## Sr2Mn2SiGe (Pmm2)
DFT-PBE results
magnetic moment: 1.23 μB per atom

## scandium aluminum arsenide Sc5Al2As7 (C2/m, monoclinic)
DFT-PBEsol results
volume: 19.5 Å³ per atom

## InGaAlAs3 (Cm)
DFT-PBE results
volume: 25.5 Å³ per atom

## SnSi3C2Ge2 (Pm, monoclinic)
DFT (r2SCAN) results
remark: doubtful: a label or description may not fit the structure that was computed
longest distance from Ge to its first shell of neighbours: 3.136 Å

## ordered Ta1.5Nb1.5Br8 (Cm, monoclinic)
SevenNet-l3i5+D3(BJ) (machine-learned potential) results
shear modulus (Hill average): 16.15 GPa
Young's modulus (Hill average): 41.04 GPa

## LaFeNi4 intermetallic (P-6m2, hexagonal)
DFT-PBEsol results
lattice constant a: 4.958 Å
lattice constant c: 3.917 Å
density: 8.553 g/cm³
mean distance to the nearest neighbour: 2.498 Å

## VNiSi (F-43m), on the lattice of TaNiSi
MACE-MPA-0 (machine-learned potential) results
longitudinal speed of sound in a polycrystal: 5.743 km/s
transverse speed of sound in a polycrystal: 3.225 km/s
elastic Debye temperature: 434.1 K

## tetragonal barium peroxide (I4/mmm, tetragonal)
DFT-PBE results
electron effective mass: 0.59 electron masses

## orthorhombic perovskite scandium aluminate, +1.5% axial strain in the [001] direction
DFT-PBEsol results
computed band gap: 4.55 eV

## Ca6SiGeN2 (Fm-3m, cubic)
DFT (r2SCAN) results
bulk modulus: 62 GPa

## ordered Ge0.5Si2.5N4 (Pm, monoclinic), +3% [010] uniaxial strain, lateral dimensions fixed
GFN1-xTB (tight binding) results
lowest optical phonon at the zone centre (negative if imaginary): 124.7 cm⁻¹

## L12 MnNi3, ε_biax = +1% in the (111) plane
MEAM (force field) results
volume: 11.4 Å³ per atom
experiment: unstrained MnNi3 (Pm-3m): volume = 11.60 Å³/atom (diffraction)

## hafnium zirconium tin oxide Hf2Zr2SnO10 (R-3m, rhombohedral)
DFT-PBEsol results
density: 8.383 g/cm³
mean distance to the nearest neighbour: 2.185 Å
lattice constant a: 3.559 Å
lattice constant c: 44.32 Å
mean distance from the Sn site to its 8 nearest neighbours: 2.201 Å

## rubidium silver indium fluoride Rb2AgInF6 (Fm-3m, cubic), using the Cs2AgInF6 cell parameters
DFT-PBEsol results
lowest optical phonon at the zone centre (negative if imaginary): -60.65 cm⁻¹
mean electronic relative permittivity: 2.519
long-wavelength refractive index (mean over directions): 1.587
birefringence (extraordinary less ordinary index): 0.000

## copper gallium oxide (Cmc21, orthorhombic)
DFT (LDA) results
volume: 11.2 Å³ per atom
experiment: CuGaO2 (R-3m): volume = 11.32 Å³/atom (diffraction)

## niobium chromium aluminum carbide NbCrAlC (P-6m2, hexagonal), ε_biax = +2.4% in the (11-20) plane
DFT-PBEsol results
computed band gap: 0.00 eV

## titanium tungsten oxide TiWO5 (Amm2, orthorhombic), (001) in-plane biaxial strain of +2.4%, no out-of-plane cell relaxation
DFT (r2SCAN) results
remark: doubtful
density of states within about 0.2 eV of the Fermi level: 0.048 states/eV per atom

## scandium manganese tin carbide ScMn5Sn2C2 (I4/mmm, tetragonal), ε_biax = +0.75% in the (110) plane
DFT-PBE results
spin polarisation near the Fermi level: -35.02 %
largest spin moment on one atom: 2.801 μB
energy relative to the unstrained cell: 0.610 meV/atom
mean in-plane stress, positive in tension: 0.979 GPa

## β-quartz silicon dioxide, ε_biax = +1.6% in the (10-10) plane
DFT-PBE results
electron effective mass: 0.52 electron masses
experiment: SiO2 (amorphous): electron mass = 0.5 m_e (film, tunnelling effective mass, thermally grown thin oxide, Fowler-Nordheim tunnelling)

## Ca4SbI5 (I4/mmm, tetragonal)
HSE06@PBE results
computed smallest direct gap: 2.650 eV

## SnCdSSe (P4/mmm, tetragonal)
DFT (LDA) results
volume: 22.5 Å³ per atom

## titanium molybdenum germanide TiMoGe (R3m, rhombohedral)
DFT-PBEsol results
density of states within about 0.2 eV of the Fermi level: 0.964 states/eV per atom
mean Fermi velocity: 2.981 10⁵ m/s

## Sn2GeC (I212121, orthorhombic)
DFT-PBEsol results
longest distance from Sn to its first shell of neighbours: 2.760 Å

## ordered Sn0.4Ge0.6Te (Cm, monoclinic), (001) in-plane biaxial strain of +2.4%, no out-of-plane cell relaxation
DFT-PBE results
energy relative to the unstrained cell: 8.356 meV/atom
mean in-plane stress, positive in tension: 1.790 GPa